Computed values

Task: estimate the PBEsol result for HfIr3 (Pm-3m) (+2.4% (001) biaxial strain).
Answer: computed band gap 0.00 eV

Q: What does r2SCAN give for B4Co6LuY (P6/mmm)?
A: The computed band gap is 0.00 eV.

Q: What does GW (G0W0 from PBE) give for rutile SnO2 (P42/mnm) (+4.5% biaxial strain in the (001) plane, other dimensions held)?
A: The computed band gap is 1.25 eV.
In experiments on unstrained SnO2 (rutile, P42/mnm), the band gap is 3.7 eV (0 K).

Task: estimate the GW (G0W0 from PBE) result for O3-NaO2Rh (R-3m).
Answer: computed band gap 2.50 eV
Measurements on it find a band gap of 1.8 eV (298 K, UV-vis diffuse reflectance).

Q: What does r2SCAN give for O2Ru (P4_2/mnm) (-3% (001) biaxial strain)?
A: The computed band gap is 0.00 eV.
When unstrained O2Ru (P42/mnm) is measured, the band gap is 0 eV (a metal, no gap).

Q: What does PBE0@PBE give for zinc blende BeS?
A: The computed band gap is 4.72 eV.
In experiments on it, the band gap is 5.5 eV.

Q: What does PW91 give for MgZn2Se3 (I-4m2)?
A: The computed band gap is 1.67 eV.

Task: estimate the HSE06@PBE result for CdS2Zn (P-4m2) (+2.4% (001) biaxial strain).
Answer: computed band gap 2.53 eV

Q: What does r2SCAN give for rock salt NTi (Fm-3m) (external pressure of 6 GPa)?
A: The computed band gap is 0.00 eV.
As measured, NTi (rock-salt (B1), Fm-3m) at ambient pressure has a band gap of 0 eV (a metal, no gap).

Task: estimate the rev-vdW-DF2 result for Ge2STe (R3m) (-0.5% biaxial strain in the (0001) plane).
Answer: computed band gap 0.51 eV

Task: estimate the PBEsol result for chalcopyrite-type LiN2P (external pressure of 20 GPa).
Answer: computed band gap 3.45 eV

Q: What does PBE0@PBE give for thiogallate-type Al2CdSe4?
A: The computed band gap is 3.70 eV.
Experiment gives Al2CdSe4 (I-4) a band gap of 3.08 eV (13 K, optical energy gap).

Task: estimate the HSE06@PBE result for Au3CsTe2 (P-3m1).
Answer: computed band gap 2.66 eV

Task: estimate the GW (G0W0 from LDA) result for zinc-blende AlP (F-43m).
Answer: computed band gap 2.38 eV
Experimentally, AlP (F-43m) has a band gap of 2.45 eV (300 K, indirect absorption edge).

Q: What does HSE06@PBE give for As2K4Zn (R-3m)?
A: The computed band gap is 1.39 eV.

Task: estimate the LDA result for scheelite-type BaMoO4 (I41/a).
Answer: computed band gap 4.17 eV
As measured, it has an optical gap of 4.47 eV (scheelite, powder, ball-milled 30 min at 850 rpm, crystallite size 27 nm, UV-Vis absorption).

Q: What does r2SCAN give for bcc Ti?
A: The computed band gap is 0.00 eV.
When Ti (Im-3m) is measured, the band gap is 0 eV (β (bcc), metallic, no gap).

Task: estimate the PBE result for rock salt CaS.
Answer: computed band gap 2.38 eV
Measurements on CaS (Fm-3m) find a band gap of 4.43 eV (NaCl type, single crystal, 2 K, indirect, X conduction band to Γ valence band).

Task: estimate the PBEsol result for half-Heusler NiSnTi (external pressure of 5 GPa).
Answer: computed band gap 0.47 eV

Q: What does GW (G0W0 from PBE) give for As2CaCd2 (P-3m1)?
A: The computed band gap is 0.81 eV.

Task: estimate the GW (G0W0 from PBE) result for zinc-blende GaAs (F-43m).
Answer: computed band gap 1.34 eV
In the lab, GaAs (F-43m) shows a band gap of 1.42 eV (zincblende, 300 K, spectroscopic ellipsometry).

Task: estimate the PBE0@PBE result for Na3As-type Na3Sb (+1% (0001) biaxial strain).
Answer: computed band gap 1.56 eV
Experimentally, Na3Sb (hexagonal, Na3As type, P63/mmc) has a band gap of 1.1 eV (n-type).

Q: What does PBE give for In2BP3 (I-4m2)?
A: The computed band gap is 0.29 eV.

Task: estimate the GFN1-xTB (tight binding) result for zinc-blende SiGe (F-43m) (-1.6% biaxial strain in the (001) plane).
Answer: computed band gap 0.21 eV
In experiments on Si0.5Ge0.5 (alloy, amorphous), the optical gap is 1.43 eV (film, hydrogenated a-Si,Ge:H, about 50 at.% Ge, magnetron sputtered, Tauc plot).